AgBaF$_6$ in No. 12 by DFT (PBEsol) => lattice parameter b 7.655 angstrom, lattice constant c 4.820 angstrom, theoretical density 5.052 g/cm^3, mean distance to the closest neighbouring atom 2.068 angstrom, cell angle beta (conventional cell) 103.4 °
HBr phase III in Cmc21, -2.4% biaxial strain in the (001) plane by r²SCAN+D3(BJ) => lattice parameter b 5.118 angstrom, theoretical density 3.161 g/cm^3, mean distance to the closest neighbouring atom 1.450 angstrom, shortest Br nearest-neighbour distance 1.450 angstrom, largest Br–ligand distance in the first coordination shell 1.450 angstrom, strain perpendicular to the (001) plane 1.588 %; vs expt.: HBr (Cmc21): a = 6.12, b = 5.44, c = 5.614 Å (diffraction, on the paper's own axes); unstrained HBr (cubic, Fm-3m): density 2.78 g/cm³ (100 K)
C$_7$H$_5$NO$_5$ in No. 2 by HSE06+D3 => lattice parameter b 8.807 angstrom, lattice constant c 9.289 angstrom, theoretical density 1.711 g/cm^3, mean distance to the closest neighbouring atom 1.151 angstrom, shortest C nearest-neighbour distance 1.078 angstrom, largest C–ligand distance in the first coordination shell 1.463 angstrom; vs expt.: a = 5.123, b = 8.776, c = 9.268 Å (120 K, X-ray diffraction, on the paper's own axes)
ordered In$_{0.6}$Ga$_{0.4}$P$_{0.4}$As$_{0.6}$ in No. 44, (010)-plane biaxial strain: -2.4% by hybrid DFT (HSE06) (remark: doubtful: the cell may not be fully relaxed) => lattice parameter b 4.203 angstrom